Calculations on copper oxysulfate in C2/m with r2SCAN+U yield a net spin moment of 0.00 μB per atom. Measurements on CuS0.5O2.5 (alloy, C2/m) find a saturation moment per atom of 0.0575 μB (along b, 1.5 K, neutron diffraction).
Calculations on MoVP<sub>2</sub> in P-6m2 with r²SCAN yield a ρ of 6.26 g/cm3, an energy above the convex hull of competing phases of 24 meV atom⁻¹, an atomization energy per atom of 5.05 eV/atom and a DOS at E<sub>F</sub> of 0.60 per eV per atom.